At the PBEsol level, orthorhombic AlScInN₃ (space group Imm2, no. 44) shows a D_calc of 5.875 g/cm³, an average nearest-neighbour interatomic distance of 2.125 Å, a unit-cell edge length a of 3.102 Å, a unit-cell parameter b of 4.478 Å, a length of lattice vector c of 9.313 Å and a mean distance between the aluminum site and the 6 closest atoms of 2.136 Å.

According to PBEsol, tetragonal SrAgSH (space group P4/nmm, no. 129) (on the lattice of SrAgSF) (remark: doubtful) has a harmonic mean of the directional hole effective masses of 0.914 m_e.

At the PBEsol level, orthorhombic Li₂AgCl₃ (space group Immm, no. 71) (+2.4% biaxial strain in the (100) plane) shows an energy difference ΔE with respect to the unstrained lattice of 4.030 meV/atom and an average in-plane stress (tensile positive) of 1.569 GPa.

According to PBE+D3, SiO2 (space group Cc) (-3% uniaxial strain along [100]) has an atomic volume of 14 Å^3/atom. In the lab, unstrained SiO2 (Cc) shows a volume of 14.74 Å³/atom (diffraction).